Simulation summary

Task: estimate the DFT (PBEsol) result for triclinic HgZn2SSe2 (P1, #1) (remark: doubtful: it relaxed to a cell whose proportions differ from the given one's by over 8%).
Answer: volume 23.1 Å³/atom

Task: estimate the HSE06 hybrid DFT result for an iron substitutional on aluminum in tetragonal ordered Hf0.5Zr0.5In0.5Al0.5 (P4mm, #99) (1 out of 8) (remark: doubtful: it includes the strain energy of another functional's geometry).
Answer: substitution energy 1.13 eV

Task: estimate the BLYP result for a (001)-oriented surface of tetragonal V3Cu2 (I4/mmm, #139) (6.9 Å thick film).
Answer: density of states within about 0.2 eV of the Fermi level 1.319 states/eV per atom

Q: What does PBEsol+U give for a neutral copper interstitial defect in trigonal KMnSbCl6 (P312, #149) (27-atom host supercell)?
A: The net spin moment of the cell is 14 μB and the largest spin moment on one atom is 4.431 μB.

Task: estimate the DFT (PBEsol) result for the (100) surface of BaSc2As2 (I4/mmm) (4.4 Å film).
Answer: work function 3.26 eV

Q: What does r2SCAN meta-GGA give for tetragonal Y2SnS (I41/amd, #141)?
A: The formation energy is -1.55 eV/atom.

Q: What does r2SCAN+SOC give for a cadmium substitutional on niobium (site 1 of 3) in tetragonal BaNb7O9 (P4/mmm, #123) (1 out of 14) (remark: doubtful: it includes the strain energy of another functional's geometry)?
A: The substitution energy is 2.79 eV.

Task: estimate the r2SCAN meta-GGA result for tetragonal SrMgAu5 (I-4m2, #119).
Answer: density of states within about 0.2 eV of the Fermi level 0.333 states/eV per atom

Task: estimate the HSE06 hybrid DFT result for a cobalt substitutional on tin in cubic perovskite barium tin oxide (1 out of 8) (remark: doubtful: it includes the strain energy of another functional's geometry).
Answer: substitution energy 3.58 eV

Task: estimate the r2SCAN meta-GGA result for a (001)-oriented surface of orthorhombic SrCa2Ir (Cmcm, #63) (9.2 Å thick film).
Answer: density of states within about 0.2 eV of the Fermi level 0.438 states/eV per atom

Task: estimate the r2SCAN meta-GGA result for a (110)-oriented surface of tetragonal Co4Zn (I4/m, #87) (7.8 Å thick film).
Answer: surface energy 2.65 J/m2

Task: estimate the revTPSS result for a platinum substitutional on silicon in tetragonal silicon dioxide (I-42d, #122) (1 out of 16).
Answer: net spin moment of the cell 2 μB and largest spin moment on one atom 0.963 μB

Q: What does DFT (PBEsol) give for a neutral vanadium-on-silicon antisite (next to 5 Si, 2 Ti and 3 V) in orthorhombic Ti2VSi6 (C222, #21) (36 atoms per supercell, pure elements as reference)?
A: The formation energy is 1.66 eV.

Q: What does DFT (PBEsol) give for Al substituting for Sb in famatinite Cu3SbS4 (I-42m) (1 in 4)?
A: The density of states within about 0.4 eV of the Fermi level is 0.408 states/eV per atom.

Task: estimate the HSE06 hybrid DFT result for an oxygen substitutional on nitrogen in tetragonal Ca2CoNiN2 (P42/mnm, #136) (1 out of 8) (remark: doubtful).
Answer: net spin moment of the cell 5 μB and largest spin moment on one atom 1.777 μB

Task: estimate the DFT (PBEsol) result for ErAu4 (I4/m).
Answer: magnetic moment 0.52 μB/atom

Q: What does r2SCAN+SOC give for a (10-10)-oriented surface of trigonal Mg6IrPd2 (P-3m1, #164) (7.9 Å thick film) (remark: doubtful)?
A: The density of states within about 0.2 eV of the Fermi level is 0.407 states/eV per atom.

Q: What does MACE-MPA-0 (machine-learned potential) give for hexagonal Dy3PdIn5 (P-62m, #189)?
A: The shear modulus (Hill average) is 34.17 GPa, the Young's modulus (Hill average) is 86.35 GPa, the elastic constant C11 is 100.5 GPa, the elastic constant C12 is 37.36 GPa, the elastic constant C13 is 47.30 GPa and the elastic constant C33 is 83.60 GPa.

Task: estimate the r2SCAN meta-GGA result for a neutral native platinum interstitial in triclinic Pt2Au13 (P-1, #2) (30-atom host supercell).
Answer: density of states within about 0.4 eV of the Fermi level 0.334 states/eV per atom

Task: estimate the r2SCAN meta-GGA result for a strontium substitutional on yttrium in tetragonal YAl6 (P4/nbm, #125) (1 out of 4).
Answer: density of states within about 0.4 eV of the Fermi level 0.275 states/eV per atom

Task: estimate the OFR2 result for a bismuth substitutional on cadmium in tetragonal cadmium indate (I41/amd, #141) (1 out of 4) (remark: doubtful: it includes the strain energy of another functional's geometry).
Answer: substitution energy 1.10 eV

Q: What does MACE-MPA-0 (machine-learned potential) give for TaVFe (P4/nbm)?
A: The bulk modulus is 165 GPa.

Task: estimate the PET-OMat-S (machine-learned potential) result for orthorhombic Ti2ZrNi4Si4 (Immm, #71).
Answer: formation energy -0.83 eV/atom

Task: estimate the r2SCAN meta-GGA result for Cu2Al (I41/amd).
Answer: volume 12.4 Å³/atom

Task: estimate the PBEsol+SOC result for tetragonal ZrVGe (I4/mmm, #139).
Answer: density of states within about 0.2 eV of the Fermi level 0.579 states/eV per atom

Q: What does optB86b-vdW give for an ultrathin sheet of rhombohedral Th2S2SeH2 (R-3m, #166) (2 monolayers)?
A: The theoretical smallest direct gap is 2.800 eV.

Q: What does DFT (PBEsol) give for a titanium substitutional on antimony in stephanite (Ag5SbS4) (1 out of 4)?
A: The net spin moment of the cell is 1 μB and the largest spin moment on one atom is 0.487 μB.

Q: What does r2SCAN meta-GGA give for the (110) surface of Tl2ReCl2Br4 (C2/m) (5.7 Å film) (remark: not the ground state)?
A: The largest spin moment on one atom is 2.043 μB.

Q: What does MGGAC give for a neutral manganese-on-chlorine antisite (site 2 of 2) in rhombohedral Na2PbMnCl6 (R3, #146) (30-atom host supercell)?
A: The net spin moment of the cell is 18.98 μB and the largest spin moment on one atom is 4.596 μB.

Task: estimate the r2SCAN meta-GGA result for D019 Fe3Ge (P63/mmc, #194).
Answer: density of states within about 0.2 eV of the Fermi level 0.522 states/eV per atom, spin polarisation near the Fermi level -24.38 % and largest spin moment on one atom 2.670 μB
In the lab, it shows an ordered moment of 2 μB (hexagonal kagome, Mn3Sn type, for Fe).

Task: estimate the OFR2 result for tetragonal Ba5O4 (I4/m, #87).
Answer: density of states within about 0.2 eV of the Fermi level 0.347 states/eV per atom

Q: What does r2SCAN+D3(BJ)-ATM give for a (110)-oriented surface of tetragonal Sc5As4Se (I4/m, #87) (12.1 Å thick film)?
A: The surface energy is 1.40 J/m2.